Simulation summary

When orthorhombic LuMn<sub>2</sub> (Cmcm, orthorhombic) is calculated with DFT-r2SCAN, the enthalpy of formation is -0.1 eV atom⁻¹.
We ran DFT-HSE06 on orthorhombic BaAu<sub>2</sub>Te<sub>2</sub> (Pnma, orthorhombic) and found that its theoretical band gap is 0.9 eV.
When hexagonal LaPtSb (P6<sub>3</sub>/mmc, hexagonal) is calculated with DFT-r2SCAN, the enthalpy of formation is -1.3 eV atom⁻¹.
We ran DFT-r2SCAN on tetragonal CaCuF<sub>4</sub> (I4/mcm, tetragonal) and found that its bulk modulus K is 88 GPa.
Experiment gives BaIrIn2 (Cmcm) a volume of 25.71 Å³/atom (diffraction). When BaIrIn2 (Cmcm) (no spin) is calculated with DFT-r2SCAN, the mean atomic volume is 26 Å^3/atom.
When monoclinic Li<sub>2</sub>Si<sub>3</sub>O<sub>7</sub> (C2, monoclinic) is calculated with DFT-r2SCAN, the net magnetization is 0.0 Bohr magnetons per atom.
We ran DFT-PBE on hexagonal TbAuIn (P-62m, hexagonal) and found that its volumetric mass density is 11.15 g cm⁻³, its energy above the lowest-energy combination of other phases is -48 meV per atom and its density of states at the Fermi energy is 0.39 per eV per atom.
When monoclinic Fe<sub>2</sub>Ge<sub>2</sub>O<sub>7</sub> (C2/m, monoclinic) is calculated with DFT-r2SCAN, the mean atomic volume is 12 Å^3/atom.
When cubic PrSn (Pm-3m, cubic) is calculated with DFT-PBE, the volumetric mass density is 7.13 g cm⁻³, the energy above the lowest-energy combination of other phases is 206 meV per atom and the density of states at the Fermi energy is 1.49 per eV per atom.
When cubic Cs<sub>2</sub>MnI<sub>6</sub> (Fm-3m, cubic) is calculated with DFT-HSE06, the HSE06 band gap is 0.00 eV.
When monoclinic AlAsO<sub>3</sub> (P2<sub>1</sub>/c, monoclinic) is calculated with r2SCAN+rVV10, the mean atomic volume is 14 Å^3/atom.
When thallium protactinium sulfide (TlPaS3) (Pnma) is calculated with DFT-HSE06, the theoretical band gap is 2.1 eV.
We ran r2SCAN+U on rhombohedral CoAl<sub>3</sub>O<sub>6</sub> (R-3, rhombohedral) and found that its mean atomic volume is 9 Å^3/atom.
When CrSbTe3 (Pnma) is calculated with r2SCAN+rVV10, the enthalpy of formation is -0.3 eV atom⁻¹.
When tetragonal NaCdAs (P4/nmm, tetragonal) is calculated with DFT-r2SCAN, the theoretical smallest direct gap is 0.32 eV.
When HfVO4 (Imma) is calculated with DFT-r2SCAN, the net magnetization is 0.0 Bohr magnetons per atom.
We ran HSEsol on trigonal RbLiAl<sub>2</sub>Se<sub>4</sub> (P3<sub>1</sub>, trigonal) and found that its enthalpy of formation is -1.2 eV atom⁻¹.
We ran DFT-r2SCAN on rubidium lithium gallium oxide (RbLi4GaO4) (C2221) and found that its volumetric mass density is 3.50 g cm⁻³, its energy above the lowest-energy combination of other phases is 51 meV per atom and its cohesion energy is 4.09 eV atom⁻¹.
We ran DFT-HSE06 on tetragonal NaMn<sub>2</sub>AsTe (P4mm, tetragonal) and found that its theoretical smallest direct gap is 1.75 eV and its volumetric mass density is 3.98 g cm⁻³.
When scacchite (MnCl2) (R-3m) is calculated with DFT-r2SCAN, the maximum magnetic moment on an individual atom is 4.45 μB, the magnetic polarization J is 0.00 T and the magnetic energy difference ΔE = E<sub>other</sub> − E<sub>FM</sub> (lowest-energy other order) is -2 meV per magnetic atom.
When ErPt2Si2 (P4/nmm) is calculated with DFT-r2SCAN (remark: 4f moments left out), the net magnetization is 0.0 Bohr magnetons per atom.
When tetragonal CaTiN<sub>2</sub> (P4/nmm, tetragonal) is calculated with DFT-HSE06, the enthalpy of formation is -1.5 eV atom⁻¹.
We ran DFT-PBE on NaCaP (P4/nmm) and found that its mean atomic volume is 29 Å^3/atom.
We ran DFT-r2SCAN on ZrCuB (Cmcm) and found that its shear modulus G is 100 GPa and its Young's modulus (Y) is 251 GPa.